Simulation summary

- NiPS<sub>3</sub> (No. 12): HSEsol lattice constant a 5.777 Å, lattice constant b 10.006 Å, lattice constant c 6.871 Å, cell angle β 106.66 degrees [experimental value: a = 5.812 Å (on the paper's own axes)]
- mullite-type PbAlO(BO<sub>3</sub>): HSE06+D3 volume 11.3 Å³ per atom [experimental value: volume = 11.33 Å³/atom (diffraction)]
- NdAlO<sub>3</sub> (No. 167): B3LYP electronic permittivity 4.02
- rocksalt LaP: DFT-PBE volume 27.7 Å³ per atom [experimental value: volume = 27.34 Å³/atom (diffraction)]
- rocksalt PbTe (No. 225): r2SCAN+D3 (remark: of the electrons alone, at long wavelengths) refractive index 4.84, birefringence 0.000 [experimental value: refractive index = 5.7 (rock salt, 300 K)]
- Heusler Ni<sub>2</sub>TiGa: DFT (r2SCAN) volume 12.4 Å³ per atom [experimental value: volume = 12.71 Å³/atom (diffraction)]
- HgF (I4/mmm): MACE-MPA-0 (a learned potential that was trained on PBE), at its own relaxed structure and not DFT's volume 21.3 Å³ per atom [experimental value: volume = 18.25 Å³/atom (diffraction)]
- sinoite (Si<sub>2</sub>ON<sub>2</sub>): optB86b-vdW energy of formation -1.73 eV per atom [experimental value: formation enthalpy = -888 kJ/mol (powder, 298.15 K, Knudsen-cell mass spectrometry)]
- Pb<sub>4</sub>Ga<sub>4</sub>GeS<sub>12</sub> (No. 114): r2SCANh computed band gap 3.26 eV [experimental value: band gap = 2.28 eV (optical absorption edge)]
- tetragonal TlSe: LAK computed band gap 0.85 eV [experimental value: band gap = 0.74 eV (298 K)]
- CsIO3 (R3m), on the r2SCAN structure: r2SCAN with spin-orbit coupling computed band gap 3.31 eV [experimental value: band gap = 4.2 eV (powder)]
- LaOBr (No. 129): DFT (r2SCAN) energy of formation -3.29 eV per atom